Computed values

Experiment gives TaAgO3 (R3c) a volume of 12.10 Å³/atom (diffraction). Within LDA, TaAgO3 (R-3c, #167) is found to have an average volume per atom of 11.6 A^3/atom.
Within PET-OMAD-S (machine-learned potential), AlRu3Si2 (P-3m1, #164) is found to have a bulk elastic modulus of 233 GPa.
Within TPSS, Mn3MgCaO8 (Cm, #8) (remark: doubtful: it includes the strain energy of another functional's geometry) is found to have a formation energy from the elements of -2.17 eV/atom.
InSc2YN4(100) surface (I-4m2, #119) (6.9 Å thick film) was studied in RPBE, where its E_vac − E_VBM equals 3.29 eV.